W (Fd-3m), +1.5% biaxial strain in the (001) plane by r²SCAN -> atomic volume 16.7 Å^3/atom [experimental value: unstrained W (Im-3m): volume = 15.85 Å³/atom (diffraction)]
RuMo₄Ni (P3m1), external pressure of 10 GPa by SOGGA -> atomic volume 13.8 Å^3/atom
Al₃S₄ (P4̄3m) by r²SCAN -> atomic volume 20.1 Å^3/atom
RhNiAgIr₃ (Amm2) by GGA-PBEsol -> atomic volume 14.0 Å^3/atom
cubic hafnium(IV) nitride, +2.4% [111] uniaxial strain by HSE06 -> atomic volume 10.9 Å^3/atom [experimental value: unstrained Hf3N4 (I-43d): volume = 10.75 Å³/atom (diffraction)]
BaPtO3 (Cmcm) by GGA-PBEsol -> atomic volume 13.5 Å^3/atom
HfAu₄ (I4/mmm) by r²SCAN -> atomic volume 18.2 Å^3/atom
FeCdIn₅ (Ama2) by r²SCAN -> atomic volume 23.0 Å^3/atom
V₃SnO₈ (P2), under biaxial strain of +0.75% in the (100) plane by GGA-PBEsol -> atomic volume 10.3 Å^3/atom
FeAlSi₂ (Cmcm) by PET-OMat-S (machine-learned potential) -> atomic volume 13.1 Å^3/atom
tin monoxide (SnO) (Cmce) by HSE06+D3 -> atomic volume 17.9 Å^3/atom [experimental value: SnO (P4/nmm): volume = 17.48 Å³/atom (diffraction)]
RbAgSiCl6 (P312) by LDA -> atomic volume 26.6 Å^3/atom